DFT results

SnHfNb2S8 (P2/m) by r2SCAN+D3(BJ) => density of electronic states g(E) within roughly 0.4 eV on either side of the Fermi level 0.418 states/eV per atom
hexagonal Ru2Cu intermetallic (P-6m2, #187), in the Ru2Rh lattice by DFT (PBEsol) => magnetic moment per atom 0.1 μB/atom
rhombohedral Ga3 In1 P3 Sb1 (R3m, #160) by TM => calculated band-gap energy 0.0 eV
2H-tungsten diselenide, -1% [0001] uniaxial strain by rev-vdW-DF2 => lowest q = 0 optical phonon frequency ν_opt (minus sign if imaginary) 23.85 1/cm, average κ_L at 300 K 34.50 W/(m K), lattice contribution to the thermal conductivity normal to the c axis at 300 K 50.24 W/(m K), lattice thermal conductivity parallel to c (300 K) 3.019 W/(m K), average lattice thermal conductivity of the isotopically pure crystal at 300 K 37.08 W/(m K) [lab value: unstrained WSe2 (P63/mmc): thermal conductivity = 40 W/(m K) (in the basal plane, 295 K, time-domain thermoreflectance), thermal conductivity = 2 W/(m K) (along c, bulk)]
NS (P21/c), at 6 GPa by HSE06+D3 (remark: doubtful: a label or description may not fit the structure that was computed) => unit-cell edge length a 4.225 angstrom, length of lattice vector b 4.363 angstrom, lattice parameter c 6.492 angstrom [lab value: NS (P21/c): a = 4.485, b = 3.767, c = 8.452 Å (143 K, on the paper's own axes)]
rhombohedral gallium(II) sulfide (R-3m, #166), -2% [11-20] uniaxial strain by r2SCAN+D3(BJ) => strain-induced change in total energy 3.219 meV/atom, uniaxial tensile stress (negative in compression) -2.339 GPa
tetragonal VNi2Zn intermetallic (P4/mmm, #123) by WC => density of electronic states g(E) within roughly 0.2 eV on either side of the Fermi level 0.635 states/eV per atom, ⟨v_F⟩ 3.871 10⁵ m/s
Ta4GaC2As (P-6m2) by DFT-LDA => mean atomic volume 14 Å³ per atom
cubic Sr2Si (Fm-3m) by HSE06 hybrid DFT => calculated smallest direct gap 0.785 eV
triclinic In2 P2 S2 Se1 Te5 (P1, #1), -0.5% [010] uniaxial strain by r2SCAN meta-GGA => strain-induced change in total energy 0.066 meV/atom, uniaxial tensile stress (negative in compression) -0.133 GPa
orthorhombic MoW2N6 (molybdenum tungsten nitride) (C222, #21), under an applied pressure of 1 GPa by HSE03+SOC => calculated band-gap energy 1.2 eV
rhombohedral As2 Ga4 In1 P3 (R3m, #160), +1% [11-20] uniaxial strain by DFT (PBEsol) => strain-induced change in total energy 0.768 meV/atom, uniaxial tensile stress (negative in compression) 1.106 GPa